Computed values

According to DFT-r2SCAN, the (001) surface of Mn15TcN16 (Im-3m) has a surface energy σ of 0.97 J m-2. According to DD-r²SCANH with spin-orbit coupling, orthorhombic Bi2O2(TeO3) (#39) has a computed bandgap of 3.63 eV. When it is measured, the band gap is 3.21 eV. At the DFT-r2SCAN level, orthorhombic Rb6NaLa3Th2O12 (#58) shows a total magnetic moment per atom of 0.00 Bohr magnetons per atom. At the r²SCAN+rVV10 level, orthorhombic LaAsS (#62) shows a total magnetic moment per atom of 0.00 Bohr magnetons per atom. According to DFT-r2SCAN, interstitial H in tetragonal WSi2 (I4/mmm) has a single-atom hydrogen binding energy in the host of -1.75 eV, a ΔV_rel(H_i) of 3.4 Å^3 and a ΔM_tot of the cell on adding one H atom of 0.00 Bohr magnetons. According to DFT-HSE06, CaTi4Sn3O12 (P21/m) has a computed bandgap of 2.62 eV. At the DFT-HSE06 level, monoclinic DyICl2 (#12) (remark: 4f levels left out) shows a computed bandgap of 4.39 eV. According to DFT-r2SCAN, Ge5SeS4 (Cm) has an enthalpy of formation of -0.19 eV/atom. At the DFT-r2SCAN level, Hf11Nb5N16 (I4mm) shows a theoretical density of 12.09 g/cm3, a ΔE vs. competing phases of 68 meV/atom, a cohesive energy per atom of 7.29 eV/atom and a DOS(EF) of 0.21 per eV per atom. According to DFT-r2SCAN, orthorhombic Y2BeO4 (#62) has a total magnetic moment per atom of 0.00 Bohr magnetons per atom. According to DFT-r2SCAN, triclinic Ca4ReN4 (#2) has an enthalpy of formation of -0.93 eV/atom. At the r²SCAN+rVV10 level, the (121) surface of Y2CdSe4 (Pnma) shows a surface energy σ of 0.76 J m-2.